Simulation summary

According to r²SCAN+rVV10, MnP2SnS6 (C2) (remark: doubtful: it includes the strain energy of another functional's geometry) has a ΔHf of -0.57 eV atom⁻¹.

According to rev-vdW-DF2, α-SSn (Pnma, no. 62) has a unit-cell edge length a of 11.38 Å, a b-axis length of 4.032 Å, a length of lattice vector c of 4.289 Å, a density ρ of 5.088 g/cc, a mean NN distance of 2.643 Å and a mean separation ⟨d⟩ between sulfur and its 3 closest neighbors of 2.684 Å. In the lab, it shows a = 11.2, b = 3.987, c = 4.334 Å (diffraction, on the paper's own axes) and a density of 5.22 g/cm³ (herzenbergite).

According to MACE-MPA-0 (machine-learned potential), Co5Cu (Cm) has a ΔHf of 0.07 eV atom⁻¹.

According to PBEsol, Co3NiSi8 (Cmmm) has a unit-cell edge length a of 7.518 Å, a b-axis length of 10.65 Å and a length of lattice vector c of 3.763 Å.

According to PET-OMat-S (machine-learned potential), HfV2H4 (I41/a) has a ΔHf of -0.32 eV atom⁻¹.

According to MACE-MPA-0 (machine-learned potential), As on the Te site (next to 6 Ge) in AuGe₂SbTe₅ (P3m1, no. 156) (1 out of 20) has a substitutional energy of 0.64 eV.

At the r2SCAN level, Pb on the Cd site (next to 8 Cd and 2 Sb) in Cd₆SbSn (P4/mmm, no. 123) (dopant: Pb, 8.33%) shows a unit-cell edge length a of 5.790 Å, a length of lattice vector c of 5.995 Å, a mean distance between the dopant and its 10 nearest neighbours of 3.267 Å and a per-atom volume change ΔV/V0 of 2.975 %.

At the rev-vdW-DF2 level, an atomically thin sheet of CuO₂Sn (P4mm, no. 99) (layer number N = 1) shows a cleavage energy of 0.25 J/m2.

According to LDA, the (110) surface of NbCoPb (F-43m) (4.2 Å film) (remark: doubtful: it includes the strain energy of another functional's geometry) has a γ_surf of 1.90 J/m2.

At the r²SCAN+rVV10 level, an atomically thin sheet of CrTaTe₄ (Pmn2₁, no. 31) (layer number N = 1) shows a calculated E_gap of 0.00 eV.

At the AM05 level, InSeTeY (R3m, no. 160) (remark: doubtful: it includes the strain energy of another functional's geometry) shows a ΔHf of -1.16 eV atom⁻¹.

According to WC, PdPt2Au2Ag (Amm2) (remark: doubtful: it includes the strain energy of another functional's geometry) has an energy relative to the composition-weighted average of Pt₃Au₂Ag and Pd₃Au₂Ag in their Amm2 forms of 6.455 meV atom⁻¹.

According to optB88-vdW, a sheet of BN (P-6m2) (2 layers) (remark: doubtful) has an electron affinity χ of 1.70 eV. When BN (cubic, F-43m) is measured, the electron affinity is -0.3 eV.

According to PBE, TiW3 (Fm-3m) (remark: doubtful: it includes the strain energy of another functional's geometry) has a ΔHf of -0.05 eV atom⁻¹.

At the optB88-vdW level, Bi on the Se site (site 4 of 4) in ordered ZrS₀.₅SeTe₀.₅ (P3m1, no. 156) (1 out of 12) (remark: doubtful) shows a DOS within ~0.4 eV of EF of 0.458 states/eV per atom.

According to PW91, the (11-20) surface of Mn2SbBi (P-6m2) (4.2 Å film) has an electron work function of 4.23 eV.

At the PBE+D3(BJ) level, Te on the I site (site 2 of 2) in ordered RuBr₁.₅I₁.₅ (Amm2, no. 38) (dopant: Te, 8.33%) shows a DOS within ~0.4 eV of EF of 0.681 states/eV per atom.

According to PBEsol, a neutral Ge vacancy (site 1 of 6) in ordered Si₀.₅Ge₀.₅ (P3m1, no. 156) (supercell of 36 atoms, under silicon-rich conditions) (remark: doubtful) has a formation enthalpy of 3.22 eV.

At the PBE level, the (10-10) surface of TaTiB2 (R-3m) (3.7 Å film) shows a γ_surf of 2.93 J/m2.

At the HSE06 level, As on the Se site in MgS₂SeZn₂ (P3m1, no. 156) (biaxially strained by +1.5% in the ordered crystal's own (0001) plane, 1 out of 4) shows a calculated largest energy gap near the Fermi level of 2.001 eV and a calculated E_gap (HOMO-LUMO) of 0.000 eV.

At the revPBE+D3(BJ) level, a neutral Al vacancy in AlIn₂N₃ (Cmc2₁, no. 36) (24-atom supercell) shows a total spin moment per cell of 2.975 μB and a largest local magnetic moment (spin contribution) of 0.722 μB.

According to PBEsol, α-O₂Te (001) (7.4 Å thin film) has a calculated minimum direct band gap of 3.324 eV. Measurements on bulk O2Te (alpha-O2Te (paratellurite), P41212) find a smallest direct gap of 3.79 eV (powder, diffuse reflectance spectroscopy).

According to r²SCAN+D3(BJ), VMo3Te2S6 (Pm) has a DOS within ~0.4 eV of EF of 0.343 states/eV per atom and an energy relative to the composition-weighted average of VMo₃Te₈ and VMo₃S₈ in their Pm forms of -40.85 meV atom⁻¹.

At the PBE level, Hg₂Na (112̄0) (P6/mmm, no. 191) (10.3 Å thin film) shows a mean NN distance of 3.140 Å, a height difference between the highest and lowest nuclei in the film of 8.175 Å and a shortest interatomic contact of 2.988 Å.